Calculated properties

Calculations on Ag2O3 in Fdd2 (+1% (100) biaxial strain) with r²SCAN yield a volume per atom of 12.6 Å^3/atom. As measured, unstrained Ag2O3 (Fdd2) has a volume of 12.36 Å³/atom (diffraction).
Calculations on MgCd2HgTe4 in P3m1 with PBEsol+D3 yield a volume per atom of 33.4 Å^3/atom.
With HSE06+D3(BJ), we obtain for C26H12Cl4GaSe14 in P21/m a theoretical Eg of 0.00 eV.
With PET-OMat-S (machine-learned potential), we obtain for Ag2CdSnSTe3 in P1 an energy relative to the Cm ordering with 67% unlike pairs of -3.237 meV/atom.
With r2SCAN-L, we obtain for MoCo3Pt4 in I4/mmm a net magnetization of 0.80 μ_B/atom.
Calculations on 9R-BaSiO3 (+1.5% (0001) biaxial strain) with rigid-ion Morse (force field) yield an E_strained − E_unstrained of 5.294 meV/atom and a mean in-plane stress (negative in compression) of 4.431 GPa.
With LDA, we obtain for C10H6I2N2O4 in P-1 (remark: doubtful) a me* of 5.74 m₀.
With r²SCAN, we obtain for Cs2NiTeO6 in P-3m1 (at the lattice parameters of Cs2PdTeO6) an elastic tensor component C33 of 203.1 GPa, an elastic tensor component C44 of 11.18 GPa, a polycrystalline Poisson's ratio ν (Hill average) of 0.250, a speed of sound (longitudinal, polycrystalline) of 3.452 km/s, a transverse elastic wave velocity in the polycrystal of 1.994 km/s and a Debye temperature ΘD from the average sound velocity of 246.0 K.
With HSE12, we obtain for Zr2AuIn3 in R-3m (on the lattice of Zr2AuAl3) a mean density of states in a window of roughly ±0.2 eV centred on EF of 0.252 states/eV per atom.
With LDA, we obtain for CuNbO3 in R-3 (remark: doubtful) a harmonic mean of the directional hole effective masses of 4.436 m₀.
With GGA-PBEsol, we obtain for alpha-Zn3P2 (at 20 GPa) a theoretical Eg of 0.15 eV. When Zn3P2 (P42/nmc) at ambient pressure is measured, the band gap is 1.5 eV.
With WC, we obtain for Cr2B in I4/mcm (+2% biaxial strain in the (001) plane, other dimensions held) a theoretical Eg of 0.00 eV. In the lab, unstrained Cr2B (tetragonal, I4/mcm) shows a band gap of 0 eV (metallic, no gap).
With rev-vdW-DF2, we obtain for AuNCO in Pm a theoretical smallest direct gap of 0.613 eV.
With GGA-PBEsol, we obtain for RbKLiP in P63mc (remark: doubtful: the gap is so narrow that the bands may be inverted) a harmonic mean of the directional hole effective masses of 1.002 m₀.
Calculations on MgNiSn2O6 in R3 (spins ferromagnetic) with GGA-PBEsol yield a net magnetization of 0.20 μ_B/atom.
With HSE, we obtain for KTlZn2P2 in P-3m1 a theoretical smallest direct gap of 1.839 eV.
Calculations on Cr4PtPdNi2 in Cmmm (at 10 GPa) with MVS yield a theoretical Eg of 0.00 eV.
Calculations on ordered GeS0.4Se1.6 in C2/m with r2SCAN+rVV10 yield an average of the 6 shortest interatomic distances from the Ge site of 2.528 Å.
With r²SCAN, we obtain for Ti2Ag2CoCuAl2 in P-4m2 (remark: doubtful) a volume per atom of 14.8 Å^3/atom.
Calculations on Ti2Ag in I4/mmm (+0.75% uniaxial strain along [100]) with SevenNet-l3i5 (machine-learned potential) yield a volume per atom of 17.4 Å^3/atom.
Calculations on Bi3SbSeTe5 in R3m (+1% (0001) biaxial strain) with GFN1-xTB (tight binding) yield a volume per atom of 29.7 Å^3/atom.
Calculations on MnFe8Pt2Ni in Pmm2 with PET-OMat-S (machine-learned potential) yield a bulk modulus B of 137 GPa.
Calculations on V3Ru4Zn in R-3m with r²SCAN yield a ΔEf of -0.38 eV per atom.
Calculations on Sc2TaNbO8 in Pnc2 (at 4 GPa) with HSE yield a theoretical Eg of 4.53 eV.